crystal, symmetry, system, method, formation energy [eV per atom], measured
Sr8O9, Pmma, -, r2SCAN, -2.80, -
SnGeCl2F4, Cm, -, optB86b-vdW, -1.98, -
CuTe, P-3m1, spin polarisation off, r2SCAN, 0.01, "CuTe (Pmmn): formation enthalpy = -23.5 kJ/mol (give or take 0.016, at 298 K, from the electromotive force of cells)"
ScMoP3O12, R-3, -, r2SCAN, -2.53, -